Simulation summary

[PET-MAD-S 1.6 (machine-learned potential)] Al3NP2 (space group P3m1): E_form = -0.71 eV per atom
[GGA-PBE] Co2PtNiSi4 (space group Pm) (remark: doubtful: it includes the strain energy of another functional's geometry): E_form = -0.56 eV per atom
[LDA] Fe2NiPt (space group Pmmm): E_form = -0.07 eV per atom
[GGA-PBEsol] As2Ga4NP (space group R3m): E_form = -0.19 eV per atom
[GGA-PBEsol] ordered Mg0.4Zn0.6O (space group R3m): E_form = -1.96 eV per atom
[PET-OMat-S (machine-learned potential)] AlC2InTi4 (space group P-6m2): E_form = -0.72 eV per atom
[revPBE] rutile TiO2 (space group P42/mnm) (remark: doubtful: it includes the strain energy of another functional's geometry): E_form = -2.84 eV per atom [experimental value: formation enthalpy -943.9 kJ/mol (298 K, CODATA review of thermochemical data)]
[vdW-DF-cx] CGeSn4 (space group P3m1): E_form = 0.52 eV per atom
[GGA-PBEsol] AsGaIn2N2 (space group Imm2): E_form = -0.10 eV per atom
[GGA-PBEsol] Co2InNi (space group I4/mmm): E_form = 0.13 eV per atom
[PET-OMAD-S (machine-learned potential)] Hf4N7Zr3 (space group R-3m): E_form = -1.96 eV per atom
[SevenNet-l3i5 (machine-learned potential)] CoNi3Ge8 (space group P4/mmm): E_form = -0.20 eV per atom
[GGA-PBE] InGa2NAs2 (space group P3m1): E_form = 0.02 eV per atom
[GGA-PBE] Cs2PbF6 (space group Fm-3m): E_form = -2.42 eV per atom
[LDA] CoFe2Mn (space group Cmcm) (remark: doubtful: it includes the strain energy of another functional's geometry): E_form = -0.13 eV per atom
[SCAN] Mn2O5Sr2 (space group P4/mmm), starting from the P4/mmm structure (remark: not the ground state; doubtful: it includes the strain energy of another functional's geometry): E_form = -2.64 eV per atom
[LDA] BaHfKNbO6 (space group F-43m) (remark: doubtful: it includes the strain energy of another functional's geometry): E_form = -3.35 eV per atom
[GGA-PBE] Y2CaS4 (space group Fd-3m) (remark: doubtful): E_form = -2.09 eV per atom
[PET-OMat-S (machine-learned potential)] Sc2V2GeSi (space group P4mm): E_form = -0.63 eV per atom
[GGA-PBEsol] InSr2TlZn4 (space group R-3m): E_form = -0.16 eV per atom
[r²SCAN] O6Pb2SnTi (space group Pmm2) (remark: doubtful: it includes the strain energy of another functional's geometry): E_form = -2.13 eV per atom
[GGA-PBE] Co4In2K (space group I4/mcm): E_form = 0.21 eV per atom
[RPBE+D3] tetradymite-type Sb2SeTe2 (space group R-3m) (remark: doubtful: it includes the strain energy of another functional's geometry): E_form = -0.19 eV per atom
[GGA-PBEsol] Pt2Si (space group I4/mmm): E_form = -0.75 eV per atom [experimental value: formation enthalpy -213.4 kJ/mol, or -0.73719 eV/atom]
[r²SCAN] C3GeSi4 (space group P-43m): E_form = 0.16 eV per atom
[SevenNet-l3i5 (machine-learned potential)] Ba2O6PbSn (space group I4/m): E_form = -1.93 eV per atom
[LDA] BaCa2Sb2 (space group P-3m1): E_form = -1.09 eV per atom
[SCAN] AsCuO6Sr2 (space group Fm-3m) (remark: doubtful: it includes the strain energy of another functional's geometry): E_form = -2.01 eV per atom
[MACE-MPA-0 (machine-learned potential)] Sr2PbNbO6 (space group P4/mmm): E_form = -2.37 eV per atom
[GGA-PBE] HfO6Pb2Ta (space group Fm-3m) (remark: doubtful: it includes the strain energy of another functional's geometry): E_form = -2.26 eV per atom
[GGA-PBEsol] AlCGa (space group F-43m): E_form = 0.97 eV per atom
[r²SCAN] Cd3STe5Zn3 (space group P3m1): E_form = -0.57 eV per atom